Crystal	Symmetry	Case	Method	Volume per atom [Å³/atom]	observed
MnFeCo3PtNi2	P2/m	+1.2% (001) biaxial strain	PET-OMat-S (machine-learned potential)	12	-
palladium platinum silver oxide (PdPt2AgO6)	Cmmm	+1.6% (001) biaxial strain	PBEsol	12	-
Mg2Zn3Se4Te	Imm2	-	MACE-MPA-0 (machine-learned potential)	26	-
TiNBr	R-3m	-	MACE-MPA-0+D3(BJ) (machine-learned potential)	17	TiNBr (Pmmn): volume = 18.26 Å³/atom (diffraction)